{"compound": "IF₃", "space_group": "Cmc2₁", "system": "external pressure of 1 GPa", "method": "HSE06+D3(BJ)", "volume [Å³/atom]": 16.7}
{"compound": "Ru₃AlNi₂", "space_group": "P3m1", "method": "r2SCAN", "volume [Å³/atom]": 12.7}
{"compound": "Ti₂N", "space_group": "R3̄m", "method": "LDA", "volume [Å³/atom]": 11.9, "lab value": "Ti2N (I41/amd): volume 12.58 Å³/atom (diffraction)"}
{"compound": "TaRu2In", "space_group": "Fm-3m", "method": "BEEF-vdW", "volume [Å³/atom]": 16.3}
{"compound": "Ni₄Ag", "space_group": "R3̄m", "method": "EAM (force field)", "volume [Å³/atom]": 12.4}
{"compound": "TiMo₂Ru", "space_group": "F4̄3m", "system": "external pressure of 9 GPa", "method": "r2SCAN", "volume [Å³/atom]": 14.5}
{"compound": "CuInPbTe₃Se", "space_group": "P1", "method": "PBEsol", "volume [Å³/atom]": 30.8}
{"compound": "TiO₂", "space_group": "C2/m", "method": "LDA", "volume [Å³/atom]": 11.3, "lab value": "TiO2 (P42/mnm): volume 10.40 Å³/atom (diffraction)"}
{"compound": "OsSn", "space_group": "P213", "method": "WC", "volume [Å³/atom]": 17.2}
{"compound": "Ti₂ZnGe", "space_group": "P4/mmm", "method": "HSEsol", "volume [Å³/atom]": 14.8}
{"compound": "SrMg₂CuGa", "space_group": "I4mm", "method": "LDA", "volume [Å³/atom]": 21.7}
{"compound": "In2Ga2N3Sb", "space_group": "R3m", "system": "at 4 GPa", "method": "SOGGA11", "volume [Å³/atom]": 16.6}
{"compound": "Hf₂SnSSe₅", "space_group": "P3m1", "method": "rev-vdW-DF2", "volume [Å³/atom]": 25.4}
{"compound": "Sc2Ti2SiGe", "space_group": "Imma", "method": "PBEsol", "volume [Å³/atom]": 17.8}
{"compound": "BaAg₂SiSTe₃", "space_group": "Cm", "method": "MACE-MPA-0 (machine-learned potential)", "volume [Å³/atom]": 30.9}
{"compound": "MgCdZn4Se2Te4", "space_group": "C222", "method": "SevenNet-0+D3(BJ) (machine-learned potential)", "volume [Å³/atom]": 28.0}